First-principles data

r²SCAN predicts that marcasite-type OsP2 has a shear modulus G of 172 GPa and a tensile modulus of 410 GPa.

GGA-PBEsol predicts that the (211) surface of LaWB4 in Pbam has a surface energy per unit area of 2.4 J/m^2.

r²SCAN gives Nd2Hf2O7 in Fd-3m an E_form of -3.8 eV per atom.

r2SCAN+rVV10 predicts that MnTe5 in Cmmm has a width of the photon-energy range with indefinite permittivity of 0.66 eV, a chroma of 6, a CIE L* of 85, an a* (redness/greenness) of 4, a yellowness (b*) of 5 and a minimum plasma energy over polarizations of 2.03 eV.

r2SCAN+U gives BiNiO3 in R3 a maximum on-site magnetic moment of 1.67 μB, a J_s of 0.00 T and an energetic preference for ferromagnetism over the lowest-lying alternative ordering of -51 meV per magnetic atom. As measured, BiNiO3 (P-1) has an ordered moment of 1.76 μB (for Ni, 5 K, neutron powder diffraction).

GGA-PBEsol gives the Mg2RhAg (110) surface in Fm-3m a work function of 4.1 eV.

r2SCAN+rVV10 gives Sr2HfSe4 in Pbam a density of 5.70 g/cc, a decomposition energy ΔE_d (compound minus competing phases) of 39 meV per atom and an E_coh of 5.04 eV per atom.

Boltzmann equation in PET-MAD, on a structure that the potential relaxed and DFT didn't gives CdInGaGeN4 in Pc (temperature: 300) a MLIP-BTE fraction of phonon thermal conductivity arising from intermode tunneling at 300 K of 0.30 %, a proportion of heat-carrying phonon scattering due to 4-phonon interactions at 300 K (Peierls-Boltzmann equation, machine-learning force field) of 4.1 %, a phonon MFP at 50% of cumulative κ_L at 300 K from the Boltzmann transport equation with an MLIP of 348.7 nm, a κ_lat (a axis, 300 K, MLIP-BTE) of 32.94 W/mK, a MLIP-based phonon thermal conductivity in the b direction at 300 K from Boltzmann transport theory of 31.24 W/mK and a lattice thermal conductivity along the c axis at 300 K (BTE, MLIP) of 32.56 W/mK.

r²SCAN predicts that Na2TaWO6 in R32 has a computed energy gap of 0.0 eV.

r²SCAN gives NaAgZn4Sc2O8 in P-3m1 a shear modulus G of 46 GPa and a tensile modulus of 123 GPa.

r2SCAN+rVV10 predicts that U5Mo in P6mm has an E_form of 0.2 eV per atom.

r²SCAN predicts that Mg7B10O2 in R-3m has a shear modulus G of 127 GPa and a tensile modulus of 299 GPa.

HSE predicts that HoBO3 in R-3c (remark: 4f levels left out) has a computed smallest direct gap of 7.21 eV.

r²SCAN predicts that LuRhGe2 in Pnma has a density of 10.12 g/cc, a decomposition energy ΔE_d (compound minus competing phases) of 29 meV per atom, an E_coh of 5.17 eV per atom and an electronic density of states at the Fermi level N(E_F) of 0.17 per eV per atom.

r²SCAN predicts that Ru3OsSi4 in R-3m has a net magnetic moment μ of 0.0 μ_B/atom.

r²SCAN predicts that Co2Fe5S8 in P-42m has a maximum on-site magnetic moment of 3.39 μB, a J_s of 0.16 T, a magnitude of the spin polarisation of the Fermi-level density of states of 96 % and an energetic preference for ferromagnetism over the lowest-lying alternative ordering of -278 meV per magnetic atom.

r²SCAN gives BeGa2GeN4 in Pmn21 a r2SCAN-BTE κ_l ∥ a at 300 K of 62.58 W/mK, a lattice thermal conductivity along the b axis at 300 K (BTE, r2SCAN) of 67.53 W/mK, a κ_L,c(300 K) from DFT (r2SCAN) + phonon BTE of 67.48 W/mK, a mean free path above which phonons carry half of the heat at 300 K (Boltzmann transport, r²SCAN) of 252.8 nm, an isotope-pure κ_ph at T = 300 K, averaged over directions (BTE, r2SCAN) of 74.18 W/mK and a proportion of heat-carrying phonon scattering due to four-phonon interactions in an r2SCAN BTE calculation at 300 K of 2.0 %.

r²SCAN predicts that the Zr3SiO8 (100) surface in I-42m has a surface energy per unit area of 1.5 J/m^2.

GGA-PBEsol predicts that Ca4Ti2Ta3N9 in P2/m has a density of 7.48 g/cc, a decomposition energy ΔE_d (compound minus competing phases) of 17 meV per atom and an electronic density of states at the Fermi level N(E_F) of 0.24 per eV per atom.

Boltzmann equation in PET-MAD, on a structure that the potential relaxed and DFT didn't predicts that HfZrI2Br2 in Pmma (temperature: 300) has a MLIP-BTE fraction of phonon thermal conductivity arising from intermode tunneling at 300 K of 0.32 %, a proportion of heat-carrying phonon scattering due to 4-phonon interactions at 300 K (Peierls-Boltzmann equation, machine-learning force field) of 5.0 %, a phonon MFP at 50% of cumulative κ_L at 300 K from the Boltzmann transport equation with an MLIP of 75.3 nm, a κ_lat (a axis, 300 K, MLIP-BTE) of 0.49 W/mK, a MLIP-based phonon thermal conductivity in the b direction at 300 K from Boltzmann transport theory of 13.44 W/mK and a lattice thermal conductivity along the c axis at 300 K (BTE, MLIP) of 11.22 W/mK.

a fit to the RPA's screening (on r2SCAN's bands) gives Cs2TeSeS in Cc a screening wavenumber of 1.14 Å⁻¹.

r²SCAN predicts that MgCoB4 in Cmmm has an E_form of -0.2 eV per atom.

r2SCAN+rVV10 predicts that TlNbO2Br2 in Amm2 has a shear modulus G of 20 GPa and a tensile modulus of 54 GPa.

r2SCAN+rVV10 predicts that Pr2O2S in P-3m1 has a shear modulus G of 59 GPa and a tensile modulus of 151 GPa.

HSE gives ZnBi2 in P41212 a net magnetic moment μ of 0.0 μ_B/atom.

r²SCAN gives LaTa2O5N in P4/mmm a net magnetic moment μ of 0.0 μ_B/atom.

r²SCAN gives Cu3HfTa3O11 in C2/c a computed smallest direct gap of 2.00 eV.

r²SCAN predicts that the BePtS (010) surface in Pca21 has a surface energy per unit area of 0.1 J/m^2.

r²SCAN gives Ba5In4Sb6 in Pmmn a high-frequency dielectric constant ε_∞ of 12.24.

phonons at Γ and the response to a field (r2SCAN) gives Sc2SeS2 in Immm a static dielectric constant used in AMSET of 18.5 and a ħω_po of 43 meV.

HSE gives CaAs2O6 in P-31m a computed smallest direct gap of 6.16 eV and a density of 4.60 g/cc.

r²SCAN predicts that the SrPd2Al2 (105) surface in I4/mmm has a work function of 3.2 eV.